When Cu2TeSe (space group P-6m2) (-3% biaxial strain in the (0001) plane) is calculated with revPBE, the min. optical phonon freq. at Γ (imag. as negative) is 97.58 cm-1. When PdPt2Ni2 (space group Imm2) is calculated with GGA-PBE, the electronic density of states near the Fermi level (within about 0.2 eV) is 1.514 states/eV per atom, the spin polarization around the Fermi energy is -57.32 % and the maximum site-projected spin moment is 0.820 μB. When PbTlBr3 (space group Pm-3m) is calculated with r²SCAN, the conduction-band effective mass is 0.61 m₀. We ran GFN1-xTB (tight binding) on In4P3Sb (space group Amm2) and found that its cell volume per atom is 28.2 Å³/atom. We ran GGA-PBE on ZnSnO2 (space group P-4m2) and found that its electronic density of states near the Fermi level (within about 0.2 eV) is 0.036 states/eV per atom. We ran LDA on lonsdaleite-type tin and found that its cell volume per atom is 33.8 Å³/atom. When Sn (I41/amd) is measured, the volume is 27.05 Å³/atom (diffraction). We ran HSE06@PBE on SiGe (space group Pm) and found that its calculated energy gap is 0.85 eV. As measured, Si0.5Ge0.5 (alloy, amorphous) has an optical gap of 1.45 eV (film, hydrogenated a-Si,Ge:H, about 50 at.% Ge, glow discharge, Tauc plot). We ran GGA-PBE on tantalum pentoxide (space group Cmmm) (ε = -2.4% along [001], all other strain components zero) and found that its strain-induced change in total energy is 19.05 meV atom⁻¹ and its uniaxial normal stress (compression negative) is -17.72 GPa.